DFT results

S2Se2SnZr [C2, monoclinic], uniaxially strained by +3% along [010], zero transverse strain by PBE0@PBE -> calculated Eg (direct) 2.700 eV
BST 50/50 [Pmm2, orthorhombic] by HSE06 hybrid DFT -> calculated Eg (direct) 3.646 eV [observed: BaSrTi2O6 (alloy, Pm-3m): smallest direct gap = 3.96 eV (film, optical transmittance)]
CO6Si2 [C222, orthorhombic] by r2SCAN meta-GGA -> calculated Eg (direct) 6.731 eV
germanium oxide [C2221, orthorhombic] by revPBE -> calculated Eg (direct) 3.027 eV [observed: GeO2 (rutile, P42/mnm): band gap = 4.68 eV]
β-carborundum by DFT-LDA -> calculated Eg (direct) 4.511 eV [observed: smallest direct gap = 6.0 eV (cubic, 300 K)]
MoO6W [P4/mmm, tetragonal], external pressure of 9 GPa by HSE06@PBE -> calculated Eg (direct) 1.837 eV
O5WZr [Pmm2, orthorhombic], external pressure of 5 GPa by DFT (PBE) -> calculated Eg (direct) 1.300 eV
SiO2 [Ima2], +1% biaxial strain in the (001) plane by DFT (PBEsol) (remark: doubtful) -> calculated Eg (direct) 5.903 eV [observed: unstrained SiO2 (P42/mnm): optical gap = 8.75 eV (single crystal, 290 K, optical absorption threshold)]
Ga6In6S2Se9Te [P31m, trigonal], biaxially strained by +1.2% in the (0001) plane by HSE06@PBE -> calculated Eg (direct) 0.982 eV
MoO9W2 [Cmmm, orthorhombic], external pressure of 2.5 GPa by HSE06@PBE -> calculated Eg (direct) 2.587 eV
Br2CsISn [P4/mmm, tetragonal] by GW (G0W0@PBE) -> calculated Eg (direct) 0.961 eV [observed: Br2CsISn (alloy, Pm-3m): band gap = 1.65 eV (optical absorption onset)]
Mg3ZnSi4As8 [P1] by DFT (PBEsol) -> calculated Eg (direct) 1.054 eV
KO6ScTi2 [P4/mmm, tetragonal], lattice parameters set to KScHf2O6 values by HSE06 hybrid DFT -> calculated Eg (direct) 3.001 eV
silver(I) chloride [F-43m, cubic], uniaxially strained by +3% along [110], zero transverse strain by RPBE -> calculated Eg (direct) 1.611 eV [observed: unstrained AgCl (Fm-3m): smallest direct gap = 5.15 eV (single crystal, direct transition at zone centre)]
SnSi3 [P3m1], +3.6% uniaxial strain along [1-100], other dimensions held by HSE06 hybrid DFT -> calculated Eg (direct) 0.287 eV
I6NaRbSn2 [P4/mmm, tetragonal] by HSE06 hybrid DFT -> calculated Eg (direct) 0.953 eV